crystal; space group; system; expt.; method; remark; volume per atom [Å³ per atom]
V2AlC; R3m; -; -; GGA-PBEsol; -; 11.7
SbOCl2Br; C2/m; -; -; r2SCAN+D3(BJ); -; 24.1
Hf6NiGe2; P-62m; +1% uniaxial strain along [0001]; -; r2SCAN+SOC; -; 18.9
Cu2FeSiS4; #121; -; -; HISS; not the ground state; 18.3
Ga3Al4Sb7; #119; -; -; r²SCAN; -; 29.2
Cu4HfTe4; #121; -; -; BEEF-vdW; -; 26.0
Pd4ZnCuAl2; #65; -; -; GGA-PBEsol; -; 13.6
NaBiHf2O6; R3; +1% uniaxial strain along [11-20]; -; r²SCAN; -; 13.5
wurtzite cadmium(II) telluride; #186; +2% biaxial strain in the (11-20) plane; unstrained CdTe (F-43m): volume = 34.01 Å³/atom (diffraction); r2SCANh+SOC; -; 35.8
hexagonal mercury monoxide; -; +0.8% uniaxial strain along [0001]; unstrained HgO (Imm2): volume = 16.13 Å³/atom (diffraction); DFT-LDA; -; 15.4
TiNb2Ru3; #123; -; -; GGA-PBEsol; -; 15.0
Zn4Se2STe; #6; -; -; BEEF-vdW; doubtful: it relaxed to a cell whose proportions differ from the given one's by over 8%; 26.4
RbAu3Si; #160; +1% biaxial strain in the (11-20) plane; -; HSE; -; 24.0
SrPdZn4; #187; -; -; r²SCAN; -; 18.3
Cu3In3SiSe8; #81; -; -; optPBE-vdW; -; 25.9
LiZrPtGa; F-43m; -; -; r²SCAN; -; 15.7
Ga3AlN3Sb; #160; -; -; GGA-PBEsol; -; 14.7
HfZr2RuN4; P-6m2; -; -; HSE; -; 11.3
LaYSc2Ge2O10; #5; -; -; MACE-MPA-0 (machine-learned potential); -; 13.4
C15 ZrCo2; Fd-3m; -0.8% uniaxial strain along [001]; unstrained ZrCo2 (Fd-3m): volume = 13.89 Å³/atom (diffraction); DFT-LDA; -; 12.7
Zr5Hg; #123; -; -; r2SCAN+SOC; -; 22.6
SnMo3S2Se6; #156; -; -; GFN1-xTB (tight binding); doubtful: it relaxed to a cell whose proportions differ from the given one's by over 8%; 19.3
LuWN3; #40; -; -; PET-OMAD-S (machine-learned potential); -; 13.9
Ta2NiAl3; #194; at 10 GPa; -; r²SCAN; -; 13.9
ScCuAg; I4mm; -; -; rev-vdW-DF2; -; 16.9
MgCdO2; Pmmn; -; -; GGA-PBEsol; -; 11.3
Co2AlSi2; #164; -; -; MS-PBEl; -; 12.1
AuAg3In2; #6; -; -; SevenNet-l3i5 (machine-learned potential); -; 20.0
Ti2RhAl3; P3m1; -; -; MS0; -; 16.0
Zr2AlN3; Immm; -; -; GGA-PBEsol; -; 10.8
Li3Ag3Sb2O8; #146; -; -; AM05; -; 13.4
Sn2PbSiO8; Cmmm; -; -; r²SCAN; -; 11.3